First-principles data

## FeB2 (Pmmn)
optPBE-vdW results
volume: 8 Å³ per atom
experiment: FeB2 (P6/mmm): volume = 8.12 Å³/atom (diffraction)

## Ag2CdSiS3Te (Cm), +1.6% equibiaxial strain in (001)
r2SCAN results
volume: 24 Å³ per atom

## Hg2Cd3Se5 (R3m)
PBEsol results
volume: 29 Å³ per atom

## Ca4TiN4 (P-1)
r2SCAN results
volume: 16 Å³ per atom
experiment: volume = 15.77 Å³/atom (diffraction)

## SnGeSSe3 (P21/m), +4.5% biaxial strain in the (100) plane
MACE-MPA-0+D3(BJ) (machine-learned potential) results
volume: 24 Å³ per atom

## Ge3ZnS4 (R-3m)
PBEsol results
volume: 18 Å³ per atom

## Pt2AgSn4 (R-3m)
OFR2 results
volume: 22 Å³ per atom

## Ba2Cu2Cd2Te5 (P1), P1 ordering, 56% unlike pairs
PBEsol results
volume: 30 Å³ per atom

## MgCdS2 (P3m1)
r2SCAN results
volume: 24 Å³ per atom

## Na2Pt4SeS5 (Cm)
PBEsol results
volume: 21 Å³ per atom

## SmCo2P2 (I4/mmm), +1.6% uniaxial strain along [001]
SevenNet-0 (machine-learned potential) results
volume: 15 Å³ per atom

## Si7GeSn6 (Imm2)
GAM results
volume: 27 Å³ per atom

## PdAgZnGa (F-43m)
PBEsol results
volume: 15 Å³ per atom

## ScNb4Fe5 (P4/mmm)
SevenNet-l3i5 (machine-learned potential) results
volume: 15 Å³ per atom

## RbSeO2F (P21/m)
PBEsol results
volume: 20 Å³ per atom

## HfSnPtTe6 (P3m1), under an applied pressure of 4.5 GPa
r2SCAN+D3(BJ) results
volume: 27 Å³ per atom